Computed values

Within r2SCAN, Ga2GeTe4 [I-4m2] is found to have a V/N of 27.4 Å³/atom.
Within AM05, Sc₄RuCo₃ [P4/mmm] is found to have a calculated VBM–CBM gap of 0.00 eV.
Within LDA (VWN), Si2CGe [C2/m] is found to have a mean magnitude of the group velocity on the Fermi surface of 7.176 10⁵ m/s.
Within HSE06, niobium carbide [P6̄m2] ([0001] axis strained by +1.6%, remaining dimensions unchanged) is found to have a calculated VBM–CBM gap of 0.00 eV. When unstrained NbC (Fm-3m) is measured, the band gap is 0 eV (a metal, no gap).
Within r2SCAN, SrPdAl₂ [P2₁/m] is found to have a density of states N(E) averaged over approximately EF ± 0.4 eV of 0.437 states/eV per atom, a Hill shear modulus of 34.71 GPa, a Hill-averaged Young's modulus of 86.42 GPa, a Poisson's ratio (Voigt–Reuss–Hill average) of 0.245, a longitudinal wave speed cL in a polycrystal of 4.742 km s⁻¹ and an aggregate shear-wave velocity VS of 2.756 km s⁻¹.
FeCu₇ [Fm3̄m] was studied in HISS (remark: not the ground state), where its calculated VBM–CBM gap equals 0.00 eV.
Within r²SCAN+rVV10, SrMnCl₄ [P2/m] is found to have an enthalpy of formation of -2.19 eV per atom.
Within PBEsol, RaMn2Bi2 [I4/mmm] (remark: not the ground state) is found to have a V/N of 28.5 Å³/atom.
Within GAM, In₃Al₄AsBi₆ [R3m] is found to have a V/N of 36.9 Å³/atom.
C₂H₃P [Cmc2₁] was studied in LDA, where its V/N equals 11.4 Å³/atom.
Within SOGGA, CuIrCoSn [F4̄3m] is found to have a V/N of 13.7 Å³/atom.
Within GFN1-xTB (tight binding), Pt₇Cu [Fm3̄m] (-1% uniaxial deformation along [111]) is found to have a strain energy Es of 0.072 meV per atom and a uniaxial stress (tension positive) of -0.429 GPa.
Within r2SCAN, TaV₃B₄ [Pm] is found to have a V/N of 9.6 Å³/atom.
VNi₅Cu₂ [I4/mmm] was studied in rMS-RPBEl, where its density of states N(E) averaged over approximately EF ± 0.2 eV equals 0.734 states/eV per atom.
Within r2SCAN, H4Hg2N2BrCl [Pmm2] (+2.4% biaxial strain in the (001) plane, other dimensions held) is found to have a calculated minimum direct band gap of 2.665 eV.
BeZn₃Se₂Te₂ [Pmm2] was studied in PBEsol, where its Debye temperature from elastic wave velocities equals 269.1 K.
Within PET-OMat-S (machine-learned potential), Ag5Al2 [I4/mmm] is found to have an enthalpy of formation of -0.06 eV per atom.
HfTiZr₄Sn₄ [P4/m] was studied in rVV10 (remark: doubtful: it includes the strain energy of another functional's geometry), where its enthalpy of formation equals -0.34 eV per atom.
Within SevenNet-l3i5 (machine-learned potential), WAg12 [Im-3] is found to have a K0 of 78 GPa.
Within r²SCAN+SOC, TlPdF₃ [Pm3̄m] is found to have a calculated VBM–CBM gap of 0.00 eV.
Within HSE06, Ga₃AlAs₃Sb [R3m] (ε_biax = -2.4% in the (0001) plane) is found to have a lattice constant a of 3.997 Å, a cell length c of 40.71 Å, a density of 5.155 g/cm³, a ⟨dNN⟩ of 2.460 Å, a min. Al–1NN distance of 2.449 Å and a maximum first-shell Al–neighbour separation r_max of 2.659 Å.
Within SCAN+rVV10, krypton [Im3̄m] is found to have a V/N of 43.0 Å³/atom.
Mg₆Te₅Se [C2/m] (+1.2% shear deformation between [001] and [010]) was studied in HSE06 (remark: doubtful), where its hole effective mass (harmonic mean over directions) equals 0.343 m0.
MnGeBr₄ [C2/m] was studied in r²SCAN+rVV10, where its avg. NN distance at the Br site (3 neighbors) equals 2.746 Å.